First-principles data

GeC7 (P-43m), -0.5% biaxial strain in the (001) plane by DFT (PBEsol) => average volume per atom 7.0 Å³/atom
dimagnesium silicate (Mg2SiO4) (No. 164) by DFT (r2SCAN) => average volume per atom 10.4 Å³/atom [experiment: Mg2SiO4 (Pnma): volume 10.34 Å³/atom (296 K, diffraction)]
trirutile cobalt(II) tantalate by MACE-MPA-0 (machine-learned potential) => average volume per atom 11.8 Å³/atom [experiment: volume 11.43 Å³/atom (diffraction)]
B20 PtAl (No. 198), at 8 GPa by MEAM (force field) => average volume per atom 14.0 Å³/atom
Ti2SnO6 (No. 5) by PET-OMat-S (machine-learned potential) => average volume per atom 20.0 Å³/atom
Al2NP (No. 160), -1.5% biaxial strain in the (0001) plane by DFT (PBE) => average volume per atom 14.9 Å³/atom
NiCo2Si (No. 225) by PET-OMat-S (machine-learned potential) => average volume per atom 10.7 Å³/atom
orthorhombic ZnGeN2 (Pna21), -2.4% biaxial strain in the (001) plane by CHGNet 0.3.0+D3(BJ) (machine-learned potential) => average volume per atom 11.1 Å³/atom [experiment: unstrained ZnGeN2 (Pna21): volume 11.40 Å³/atom (diffraction)]
CaPbTi2O5Se (Amm2) by SevenNet-l3i5 (machine-learned potential) => average volume per atom 16.1 Å³/atom
FeIrMn2 (No. 225), -1% uniaxial strain along [001] by DFT (PBE) => average volume per atom 12.7 Å³/atom
ZrNiSi2 (No. 123) by DFT (PBEsol) => average volume per atom 14.1 Å³/atom
Nb2W2S3Se5 (No. 156) by PBE+D3(BJ) => average volume per atom 19.5 Å³/atom